Simulation summary

N6 Ta1 W5 (C2/m, no. 12)
functional: r2SCAN
calculated VBM–CBM gap: 0.00 eV

KBaSnNbO6 (F-43m)
functional: rSCAN
calculated VBM–CBM gap: 3.74 eV

semi-Heusler copper manganese antimonide, with the lattice vectors of MnPtSb
functional: optB86b-vdW
calculated VBM–CBM gap: 0.00 eV
observed: unstrained MnCuSb (F-43m): band gap = 0 eV (a metal, no gap)

Br1 Cl1 Cs1 Li1 (R3m, no. 160), under 1.5 GPa
functional: HSE06@PBE
calculated VBM–CBM gap: 5.37 eV

Br1 P1 Ru2 S2 (P21, no. 4), (001) biaxial strain, ε = +0.75%
functional: LDA
calculated VBM–CBM gap: 0.00 eV

O2 Pb1 Sn1, 2D sheet, uniaxial strain of +1.5% parallel to the shortest primitive vector, no Poisson relaxation
functional: HSE06
calculated VBM–CBM gap: 3.25 eV

In1 N4 Sc1 Y2 (I4/mmm, no. 139)
functional: HSE03
calculated VBM–CBM gap: 1.22 eV

Au2 Ba1 Ca1 Si2 (Pmm2, no. 25), -1.5% uniaxial strain parallel to [001]
functional: PBE
calculated VBM–CBM gap: 0.00 eV